Crystal & Space group & experimental value & Theory & Remark & Result \\
\hline
Ge2AsO6(2 1 0) surface & P42/mnm, tetragonal & - & r2SCAN & perhaps lowered by a distortion & surface energy γ 0.44 J m⁻² \\
double perovskite Ba2ScTaO6 & - & - & r²SCAN, of the electrons alone, at long wavelengths & - & linear birefringence 0.000; refraction index 2.134 \\
SrNiO2 & Cmcm & - & r²SCAN+U & - & density 5.36 g cm⁻³; energy relative to competing phases 128 meV per atom \\
LuBi3O6 & R-3, rhombohedral & - & HSE06 & - & theoretical minimum vertical gap between the valence and conduction bands 3.58 eV \\
ordered Zr0.5Ti0.5O2 & P21, monoclinic & Zr0.5Ti0.5O2 (columbite-type (alpha-PbO2), disordered cations, Pbcn): bulk modulus 144 GPa (ceramic, 300 K, high-pressure x-ray diffraction) & r²SCAN+rVV10 & - & B_0 166 GPa \\
CoNiSi4 & P4/mmm, tetragonal & - & PBEsol & - & pressure coefficient of the highest zone-center phonon frequency 4.20 cm⁻¹ per GPa; Grüneisen constant of the highest-wavenumber vibration at the Brillouin zone centre 1.76; dω/dP of the highest Raman-active mode 4.20 cm⁻¹ per GPa; lowest mode Grüneisen parameter among Γ-point phonons above 50 cm⁻¹ 1.47; hydrostatic bulk modulus 182 GPa; highest Γ-point phonon frequency without LO–TO splitting 435 cm⁻¹ \\
Hf3RhO(1 5 0) surface & Cmcm, orthorhombic & - & PBEsol & - & work function φ 3.82 eV \\
InAl3As4 & P-43m & - & r²SCAN+rVV10 & - & E_f -0.54 eV per atom \\
ordered LaGa0.5Al0.5O3 & P21/c, monoclinic & - & HSE06 & - & E_f -3.11 eV per atom \\
ordered MgSnAs0.5P1.5 & C2, monoclinic & - & strained cells' stresses (r²SCAN+rVV10) & - & AMSET input longitudinal modulus 99 GPa \\
SbNOF6 & P1, triclinic & - & r²SCAN+rVV10 & - & theoretical E_gap 3.43 eV \\
BiPd3Te2(10-16) surface & P63/mmc, hexagonal & - & r²SCAN+rVV10 & - & surface energy γ 0.80 J m⁻² \\